| formula | space group | case | experimental value | method | remark | result |
|---|---|---|---|---|---|---|
| VTi<sub>2</sub>HfO<sub>8</sub> | Cmmm, no. 65 | neutral Va<sub>O</sub> center (next to 2 Ti and 1 V), 24-site supercell | - | MS2 | - | total spin magnetic moment of the cell 4.013 μ_B; largest single-site spin moment (m<sub>max</sub>) 1.656 μ_B |
| hcp Ag | P63/mmc | (11-20) surface, 4.3 Å film | Ag (phase not stated): work function = 4.3 eV (vacuum work function) | DFT-PBEsol | - | vacuum work function 4.4 eV |
| L12 In<sub>3</sub>Y | - | (111)-oriented surface, 8.1 Å thick | - | DFT (LDA) | doubtful | average DOS within approximately ±0.2 eV of the Fermi level 0.647 states/eV per atom |
| AlGaInN<sub>3</sub> | P2<sub>1</sub>, no. 4 | - | - | DFT-PBE | - | theoretical band gap E<sub>g</sub> 1.8 eV |
| W2AlGaB2 | C2 | Ge substituting for Al, 1 in 5 | - | DFT-PBE | - | substitutional energy 1.2 eV |
| Ag<sub>3</sub>Au | - | film with its surfaces parallel to the (0001) planes, ≈9 Å thick, Ag → Pt substitution at the outermost Ag sites | - | DFT-PBEsol | - | theoretical band gap E<sub>g</sub> 0.0 eV |
| Li<sub>4</sub>SrCTe | R3m, no. 160 | (11-20)-oriented surface, 6.4 Å thick | - | PET-OMAD-S (machine-learned potential) | doubtful: the cells may differ in a second way, such as a distortion that only some of them made, so their differences needn't come from the stated change | specific surface energy 0.5 J m-2 |
| ordered Al<sub>0.75</sub>Ga<sub>0.25</sub>P | P-43m, no. 215 | - | - | PET-OMAD-S+D3(BJ) (machine-learned potential) | - | cell volume per atom 20 Å^3/atom |
| B1 aluminum nitride | - | - | AlN (P63mc): volume = 10.43 Å³/atom (diffraction) | SevenNet-0 (machine-learned potential) | - | cell volume per atom 8 Å^3/atom |
| Pd2SnGe | Pmn21 | (100) surface, 3.6 Å film | - | r²SCAN+rVV10 | doubtful | average DOS within approximately ±0.2 eV of the Fermi level 0.740 states/eV per atom |
| Pd<sub>3</sub>Rb<sub>2</sub>Se<sub>4</sub> | Fddd, no. 70 | (010)-oriented surface, 11.3 Å thick | - | revPBE | - | vacuum work function 3.8 eV |
| WMo2S6 | Cm | sheet, 4 layers | - | HSE06@PBE | - | theoretical band gap E<sub>g</sub> 1.4 eV |
| NiAgCu2 | P21/m | Li substituting for Cu (next to 9 Cu and 3 Ni), 6.25% Li | - | DFT-PBE | - | average DOS within approximately ±0.4 eV of the Fermi level 0.581 states/eV per atom |
| BiSb<sub>3</sub>Te<sub>6</sub> | Cm, no. 8 | - | - | DFT (LDA) | doubtful: it includes the strain energy of another functional's geometry | heat of formation -0.1 eV per atom |
| orthorhombic SnAg<sub>3</sub> | - | (100)-oriented surface, 4.8 Å thick | - | DFT-r2SCAN | doubtful: it includes the strain energy of another functional's geometry | specific surface energy 0.7 J m-2 |
| ordered BiSbSe<sub>0.75</sub>S<sub>0.75</sub>Te<sub>1.5</sub> | Pm, no. 6 | - | - | PBE+D3(BJ) | - | cell volume per atom 29 Å^3/atom |